DFT results

formula; symmetry; functional; result; measured
ThSe2 (thorium diselenide); Pnma; r²SCAN+rVV10; volume 25 Å³/atom; volume = 25.41 Å³/atom (diffraction)
CoPb; P4/nmm; r²SCAN; "density 10.64 g/cm³; energy above competing phases 326 meV/atom; cohesive energy 3.45 eV/atom; states at Fermi level 0.86 per eV per atom"; -
Ti3N; Cmmm; r²SCAN; volume 14 Å³/atom; -
CuGaAl2O5; Pnma; r²SCAN; volume 10 Å³/atom; -